Simulation summary

Hf2RuCu [Fm-3m], uniaxial strain ε = -0.8% along [110] by PET-OMAD-S (machine-learned potential) (remark: without LO-TO splitting) -> highest-frequency Γ mode without LO–TO splitting 159 cm^-1
V2MoTe6 [C2/m], ε = -2.25% along [010], all other strain components zero by rVV10 (remark: without LO-TO splitting) -> highest-frequency Γ mode without LO–TO splitting 304 cm^-1
La2Rh3Ge [R-3m], -1.5% biaxial strain in the (0001) plane by DFT-PBEsol (remark: without LO-TO splitting) -> highest-frequency Γ mode without LO–TO splitting 268 cm^-1
magnetite (Fe3O4) [Fd-3m] by DFT (r2SCAN) (remark: without LO-TO splitting) -> highest-frequency Γ mode without LO–TO splitting 619 cm^-1; vs experiment: highest zone-centre phonon = 670 cm⁻¹ (cubic spinel (above Verwey transition), single crystal, 150 K, polarized Raman scattering)
CoIn2Cu [P4/mmm] by SevenNet-0 (machine-learned potential) (remark: not the ground state; without LO-TO splitting) -> highest-frequency Γ mode without LO–TO splitting 175 cm^-1
Sr2AgGa [Fm-3m] by DFT-PBEsol (remark: without LO-TO splitting) -> highest-frequency Γ mode without LO–TO splitting 124 cm^-1
Si [Ia-3], +3% uniaxial strain along [001], other dimensions held by DFT (r2SCAN) (remark: without LO-TO splitting) -> highest-frequency Γ mode without LO–TO splitting 447 cm^-1; vs experiment: unstrained Si (Fd-3m): highest zone-centre phonon = 520 cm⁻¹ (Raman scattering)
Cs2AgAuTiS4 [C222], under 1.5 GPa pressure by DFT (r2SCAN) (remark: without LO-TO splitting) -> highest-frequency Γ mode without LO–TO splitting 408 cm^-1
MoTa2W3 [P4/mmm] by PET-MAD-S 1.6 (machine-learned potential) (remark: without LO-TO splitting) -> highest-frequency Γ mode without LO–TO splitting 220 cm^-1
Y2VSbO8 [I-4m2] by PET-OMAD-S (machine-learned potential) (remark: without LO-TO splitting) -> highest-frequency Γ mode without LO–TO splitting 865 cm^-1
In3Ga2AsSb4 [R3m], using the In3Al2AsSb4 cell parameters by PET-MAD-S 1.6 (machine-learned potential) (remark: without LO-TO splitting) -> highest-frequency Γ mode without LO–TO splitting 243 cm^-1
MgRuZn [Imma] by PET-OMat-S (machine-learned potential) (remark: without LO-TO splitting) -> highest-frequency Γ mode without LO–TO splitting 313 cm^-1